Sn2GePb2 (R-3m) was studied in PBEsol (remark: without LO-TO splitting), where its highest phonon wavenumber at q = 0 (without LO–TO splitting) equals 194 cm⁻¹.

monoclinic WNb (P2₁/m, monoclinic) was studied in SCAN+rVV10, where its calculated band-gap energy equals 0.00 eV.

Within r²SCAN+SOC, cubic Nb₃Rh (Pm-3n, cubic) is found to have an average volume per atom of 17.1 Å^3/atom. Experiment gives Nb3Rh (Pm-3n) a volume of 16.73 Å³/atom (diffraction).

KLiO (F-43m) was studied in MACE-MPA-0+D3(BJ) (machine-learned potential), where its softest optical mode frequency at q = 0 (negative if unstable) equals 203.7 cm⁻¹.

trigonal Zn₂STe (P3m1, trigonal) (under uniaxial strain of +3% in the [0001] direction, other dimensions fixed) was studied in PET-OMat-S (machine-learned potential), where its energy difference ΔE with respect to the unstrained lattice equals 6.866 meV atom⁻¹ and its longitudinal stress in uniaxial tension (+) or compression (−) equals 2.987 GPa.

Within LDA, trigonal Ta₂HfMoP₄ (P3m1, trigonal) is found to have an average volume per atom of 15.4 Å^3/atom.

Within HSE06, Ta2NbRu6Pt3 (C2/m) (at 8 GPa) is found to have an electronic density of states near the Fermi level (within about 0.4 eV) of 0.459 states/eV per atom.

Within PBEsol, tetragonal Sc₄Ga₂N (I4/mmm, tetragonal) is found to have a density ρ of 4.351 g cm⁻³, a mean nearest-neighbor separation of 2.373 Å, a lattice parameter a of 4.260 Å, a cell parameter along the c axis of 14.02 Å and a Sc-site bond distance averaged over the first neighbor shell of 2.191 Å.

Within HSE06, monoclinic La₂SnSe₄ (C2/m, monoclinic) is found to have a calculated minimum direct band gap of 1.887 eV.

monoclinic GeP (C2/m, monoclinic) was studied in r²SCAN+D3(BJ), where its calculated band-gap energy equals 0.00 eV.

tetragonal Sr₄SnTe₅ (I4/mmm, tetragonal) (-1.5% uniaxial deformation along [001]) was studied in SG4, where its average volume per atom equals 34.7 Å^3/atom.

Within PET-OMat-S (machine-learned potential), trigonal InGa₂Al₃Sb₆ (P3m1, trigonal) is found to have an average volume per atom of 31.2 Å^3/atom.